Computed values

Q: What does rSCAN give for RhCu2 [I4/mmm]?
A: The N(E) within ~0.2 eV of E_F is 0.810 states/eV per atom, the mean Fermi speed is 4.067 10⁵ m/s and the electron spin polarization in an energy window around E_F is -40.06 %.

Task: estimate the PBEsol result for BaCdFeH6 [F-43m] (on the lattice of BaSrFeH6).
Answer: frequency of the lowest Γ-point optical mode (negative values denote imaginary frequencies) -64.50 cm-1 and average electronic part of the relative permittivity 8.121

Q: What does LDA give for Ru2Ge3 [P-4c2] (+0.75% biaxial strain in the (001) plane)?
A: The strain energy is 1.722 meV atom⁻¹ and the mean biaxial stress (tension positive) is 2.630 GPa.

Task: estimate the PET-MAD-S 1.6 (machine-learned potential) result for Al₆GaInN₈ [Pm].
Answer: ΔE_f -1.30 eV atom⁻¹

Task: estimate the PBEsol result for rhombohedral BiFeO3 [R3c] (+1.2% biaxial strain in the (0001) plane).
Answer: calculated band gap E_g 0.84 eV

Q: What does PET-OMAD-S (machine-learned potential) give for CuPt-type GaInP₂ ((0001) plane strained biaxially by -1%) (remark: without LO-TO splitting)?
A: The top zone-centre optical mode is 349 cm-1.
Experimentally, unstrained GaInP2 (alloy, F-43m) has a highest zone-centre phonon of 372 cm⁻¹ (infrared transmission).

Q: What does LDA give for PbS₂Zn [P3m1]?
A: The atomic volume is 21.9 Å³/atom.

Task: estimate the PBEsol result for InN₆Sc₅ [C2/m].
Answer: ΔE_f -1.71 eV atom⁻¹

Q: What does optB88-vdW give for GaInSeTe [P6₃mc] (remark: doubtful: it includes the strain energy of another functional's geometry)?
A: The ΔE_f is -0.39 eV atom⁻¹.

Task: estimate the GW (G0W0@PBE) result for anatase-type zirconia.
Answer: calculated lowest direct bandgap 5.916 eV
In the lab, ZrO2 (monoclinic, P21/c) shows a smallest direct gap of 5.3 eV (electron energy loss spectroscopy).

Q: What does r2SCAN give for wurtzite CdO [P63mc]?
A: The density is 6.474 g/cm^3, the average distance from each atom to its closest neighbor is 2.200 Å, the unit-cell parameter a is 3.665 Å, the length of lattice vector c is 5.663 Å and the average nearest-neighbor distance at the 4-coordinate Cd site is 2.207 Å.
When CdO (Fm-3m) is measured, the density is 8.238 g/cm³.

Q: What does PET-MAD-S 1.6 (machine-learned potential) give for Ga2AlP2As [P3m1]?
A: The ΔE_f is -0.56 eV atom⁻¹.

Task: estimate the MACE-MPA-0 (machine-learned potential) result for CdNa₂O₆Se₂ [R-3m] (remark: without LO-TO splitting).
Answer: top zone-centre optical mode 782 cm-1

Task: estimate the MS2 result for Ga₂LiPd [Fm-3m] (at a pressure of 5 GPa).
Answer: atomic volume 13.5 Å³/atom
When Ga2LiPd (Fm-3m) at ambient pressure is measured, the volume is 13.87 Å³/atom (diffraction).

Q: What does PBEsol give for Ag₃In₂Ni₃ [Pm]?
A: The density is 10.08 g/cm^3, the average distance from each atom to its closest neighbor is 2.659 Å, the unit-cell parameter a is 4.849 Å, the b is 4.461 Å, the length of lattice vector c is 5.556 Å and the angle between the a and c axes of the conventional cell is 91.69 degrees.

Task: estimate the r2SCAN result for AuNiSn2 [P3m1].
Answer: density 10.40 g/cm^3, average distance from each atom to its closest neighbor 2.618 Å, unit-cell parameter a 4.121 Å, length of lattice vector c 16.05 Å and average nearest-neighbor distance at the 8-coordinate Ni site 2.623 Å